PbFeO(BO3) (space group Pnma) | HSE06 | calculated bandgap 3.55 eV
NaGe3P3 (space group Pmc2_1), based on the r2SCAN crystal structure | QSGW | calculated smallest direct gap 2.53 eV
Ca2N (space group R-3m) | optB86b-vdW | rigidity modulus μ of the isotropic aggregate 16.5 GPa | E_iso 43.2 GPa | Poisson coefficient ν in the isotropic approximation 0.306 | c11 105 GPa | c12 29.1 GPa | c13 6.9 GPa
Cs2In2(Te4O10)(TeO3)2 (space group P-1), on the r2SCAN structure | DD-RSH-CAM with spin-orbit coupling | calculated bandgap 5.79 eV
YNiC2 (space group Amm2) | LAK | ΔEf -0.29 eV atom⁻¹
AlB2-type HfB2 | PBE | mean atomic volume 10.0 Å^3/atom [expt.: volume = 9.90 Å³/atom (diffraction)]
SnGeS3 (space group P2_1/c) | r2SCAN, corrected for spin-orbit coupling | ΔEf -0.44 eV atom⁻¹
Mn2ZnAs2 (space group P-3m1), based on the r2SCAN crystal structure | mTASK | calculated bandgap 1.01 eV
WCl4 (space group C2/m) | r2SCAN | ΔEf -1.04 eV atom⁻¹ [expt.: formation enthalpy = -443.5 kJ/mol]
Na2Ti2Sb2O (space group I4/mmm) | PBE (remark: in its own antiferromagnetic order) | magnetization M 0.00 μB/atom
PbAlO(BO3) (space group Pnma) | PBEsol, Reuss's bound, as under hydrostatic pressure | compression modulus 67 GPa
B20 CrSi | HSE06 | spin contribution to the Cr magnetic moment 2.98 μ_B
empressite (AgTe) | HSEsol | unit cell dimension a 19.842 Å | unit-cell edge length b 8.839 Å | length of lattice vector c 4.640 Å [expt.: a = 20.1, b = 8.882, c = 4.614 Å (diffraction, on the paper's own axes)]
rock-salt BaS (space group Fm-3m) | PBE | unit cell dimension a 6.432 Å [expt.: a = 6.388 Å (cubic, 298 K)]
K (space group Im-3m) | r2SCANh | unit cell dimension a 5.351 Å [expt.: a = 5.333 Å (bcc, 293 K)]
perovskite NaOsO3 | BEEF-vdW | calculated smallest direct gap 0.37 eV [expt.: band gap = 0.1 eV (extrapolated to 0 K, by optical conductivity)]
RbPSe6 (space group Pca2_1) | r2SCAN+D4 | unit cell dimension a 11.934 Å | unit-cell edge length b 6.931 Å | length of lattice vector c 11.555 Å [expt.: a = 11.776, b = 6.858, c = 11.46 Å (293 K, diffraction, on the paper's own axes)]
C15 ZrMo2 (space group Fd-3m) | optB86b-vdW | mean atomic volume 18.0 Å^3/atom [expt.: volume = 18.15 Å³/atom (diffraction)]
Cu2O(SO4) (space group C2/m) | PBE | spin contribution to the Cu magnetic moment 0.51 μ_B [expt.: ordered moment = 0.86 μB (monoclinic dolerophanite, for Cu, 1.5 K, neutron powder diffraction)]
Al2SiO4(OH)2 (space group Pnma) | r2SCANh | unit cell dimension a 8.935 Å | unit-cell edge length b 8.507 Å | length of lattice vector c 4.659 Å
tetragonal CsAuBr3 perovskite (space group I4/mmm) | optB86b-vdW | ΔEf -0.92 eV atom⁻¹
green phase BaYb2CuO5 | HSE06+D3 | calculated bandgap 3.06 eV
C15 LuFe2 | LAK | unit cell dimension a 7.445 Å [expt.: a = 7.222 Å (C15 Cu2Mg type)]
KCu4AsS4 (space group P21) | BEEF-vdW | ΔEf -0.39 eV atom⁻¹
schreibersite (Fe3P) | OFR2 | ΔEf -0.29 eV atom⁻¹ [expt.: formation enthalpy = -39 kcal/mol, or -0.423 eV/atom (298 K)]
Y2Mo4O15 (space group P21/c) | HSEsol | calculated smallest direct gap 5.01 eV
Heusler Ru2MnSi | revPBE+D3 (remark: in its own antiferromagnetic order) | magnetization M 0.00 μB/atom
wolframite-type MgMoO4 (space group P2/c) | RPBE | unit cell dimension a 4.792 Å | unit-cell edge length b 5.866 Å | length of lattice vector c 4.968 Å | lattice parameter β 90.23 °
Na3AlF6 (space group P2_1/c) | PBE | unit cell dimension a 5.481 Å | unit-cell edge length b 5.687 Å | length of lattice vector c 9.604 Å | lattice parameter β 124.64 ° [expt.: a = 5.414 Å (monoclinic alpha phase, 295 K, P21/n setting, diffraction, on the paper's own axes)]
Cs2HfF6 (space group P-3m1) | HSEsol (remark: without LO-TO splitting) | highest Γ-point phonon frequency 592 1/cm
NbBr5 (space group P-1) | revPBE (remark: it relaxed far from the starting structure) | ΔEf -0.92 eV atom⁻¹ [expt.: NbBr5 (phase not stated): formation enthalpy = -0.9611 eV/atom (298 K)]
spinel CdCr2O4 (space group Fd-3m) | HSE06+D3 | calculated bandgap 4.08 eV